Compound & Symmetry & Case & Method & Remark & Result & expt. \\
\hline
Zn2Ge2P3Sb & C2 & -1.2% uniaxial strain along [010] & PET-MAD-S 1.6 (machine-learned potential) & without LO-TO splitting & highest phonon wavenumber at q = 0 (without LO–TO splitting) 359 1/cm & - \\
nitrosyl chloride (NOCl) & P21/c & at 4 GPa & HSE12 & - & calculated band-gap energy 2.98 eV & - \\
Ga5AlP6 & P31m & - & PET-OMat-S+D3(BJ) (machine-learned potential) & - & formation enthalpy -0.43 eV/atom & - \\
ZrAu & P4/mmm & on the lattice of TiAu & DFT (r2SCAN) & - & basal-plane ρλ 5.421 10⁻¹⁶ Ω m²; out-of-plane (c-axis) ρλ product 7.416 10⁻¹⁶ Ω m² & - \\
WZrSiGe & Pmm2 & - & PET-OMAD-S (machine-learned potential) & - & bulk modulus 158 GPa & - \\
Cu2As & P4/nmm & - & r²SCAN+rVV10 & - & mean atomic volume 13.8 Å^3/atom & volume 14.21 Å³/atom (diffraction) \\
PtNi5 & P-6m2 & +1.5% biaxial strain in the (0001) plane & DFT (LDA) & - & mean atomic volume 11.4 Å^3/atom & - \\
YAgSeS & P3m1 & +1% biaxial strain in the (0001) plane, other dimensions held & DFT-PBEsol & - & calculated band-gap energy 1.51 eV & - \\
Mg6GeO8 & Fm-3m & - & HSE06+BSE & - & n at 589 nm including e–h interaction 1.821 & - \\
Ta3FeRh2 & P4/mmm & - & DFT-PBEsol & - & calculated band-gap energy 0.00 eV & - \\
zinc aluminate spinel & Fd-3m & -0.75% uniaxial strain along [110] & DFT (r2SCAN) & - & elastic strain energy 0.494 meV atom⁻¹; uniaxial stress (+ tensile, − compressive) -2.243 GPa & - \\
strontium nitride fluoride (Sr2NF) & Fd-3m & - & SOGGA11 & - & mean atomic volume 21.1 Å^3/atom & - \\
Sc3Zn2Ga & P-3m1 & -1.6% biaxial strain in the (0001) plane & HSEsol+SOC & - & average DOS within approximately ±0.2 eV of the Fermi level 0.493 states/eV per atom; elastic strain energy 6.611 meV atom⁻¹; half-trace of the in-plane stress tensor (compression negative) -3.870 GPa & - \\
LaYCu2 & Amm2 & on the lattice of LaYPd2 & r²SCAN+SOC & - & average DOS within approximately ±0.2 eV of the Fermi level 0.810 states/eV per atom; Fermi-surface average of vF 2.929 10⁵ m/s & - \\
Li2LaBiSe2S2 & P2/m & - & PET-MAD-S 1.6+D3(BJ) (machine-learned potential) & doubtful: the cell and its end members may not have kept one structure & excess enthalpy over a mechanical mixture of P2/m Li2LaBiSe4 and P2/m Li2LaBiS4 16.49 meV atom⁻¹ & - \\
AsP3 & R3 & - & SevenNet-0 (machine-learned potential) & doubtful: it relaxed to a cell whose proportions differ from the given one's by over 8% & mean atomic volume 21.4 Å^3/atom & - \\
Ti2TaNbCu8 & C2/m & - & DFT (r2SCAN) & - & average DOS within approximately ±0.4 eV of the Fermi level 0.423 states/eV per atom & - \\
BaMgAuAg & R3m & - & HSEsol & - & mean atomic volume 27.2 Å^3/atom & - \\
Sr2Ag2HfSe5 & C2/m & - & DFT-PBEsol & - & lowest zone-center optical phonon frequency (negative if imaginary) 14.97 1/cm & - \\
Ag2HfI6 & R-3 & - & rVV10 & - & directionally averaged hole effective mass (harmonic mean) 0.752 m_e; G_Hill 8.25 GPa; E_Hill 21.83 GPa; elastic constant C11 37.12 GPa; elastic constant C12 20.39 GPa & - \\
Ti4NbCo5 & P4/mmm & - & MS-B86bl & - & calculated band-gap energy 0.00 eV & - \\
Mg3Cd3SeTe5 & P3m1 & - & DFT (r2SCAN) & - & formation enthalpy -0.85 eV/atom & - \\
CaSnF6 & Fm-3m & - & PET-MAD-S 1.6 (machine-learned potential) & - & formation enthalpy -3.32 eV/atom & - \\
Ba2MnZn2P2O2 & I4/mmm & - & PET-OMat-S (machine-learned potential) & - & elastic constant C44 38.83 GPa; Poisson's ratio νH in the Hill approximation 0.234; longitudinal wave velocity of the polycrystalline aggregate 4.543 km s⁻¹; polycrystalline transverse sound velocity 2.677 km s⁻¹; elastic-constant Debye temperature TD 329.5 K & - \\
RbNaMgSe2 & I-4m2 & - & DFT-PBEsol & - & elastic constant C13 9.68 GPa; elastic constant C33 31.42 GPa; elastic constant C44 3.37 GPa; Poisson's ratio νH in the Hill approximation 0.314 & - \\
ScSb3Se2Te4 & Pm & - & rVV10 & doubtful & directionally averaged hole effective mass (harmonic mean) 0.188 m_e & - \\
Y3AlO & Pm-3m & - & MS2 & - & average DOS within approximately ±0.2 eV of the Fermi level 0.582 states/eV per atom & - \\
NiCu8 & I4/mmm & - & DFT (r2SCAN) & - & average DOS within approximately ±0.2 eV of the Fermi level 0.327 states/eV per atom & - \\
Al3PO7 & R3m & - & PET-OMat-S (machine-learned potential) & - & lowest zone-center optical phonon frequency (negative if imaginary) 71.86 1/cm; average lattice thermal conductivity at 300 K 11.76 W/m-K; κ_lat ⊥ c at 300 K 12.01 W/m-K; κL along the c axis at 300 K 11.26 W/m-K; direction-averaged lattice contribution to the thermal conductivity at 300 K with every element isotopically pure 11.77 W/m-K & - \\
Mg3Pt2ZnGa3 & P-62m & - & DFT (r2SCAN) & - & average DOS within approximately ±0.2 eV of the Fermi level 0.265 states/eV per atom & - \\
GaAlAsSb & P3m1 & at 8 GPa & MS2 & - & mean atomic volume 23.3 Å^3/atom & - \\
Sr2Li2CoO2S2 & I4/mmm & - & DFT-PBEsol & - & mean atomic volume 15.4 Å^3/atom & - \\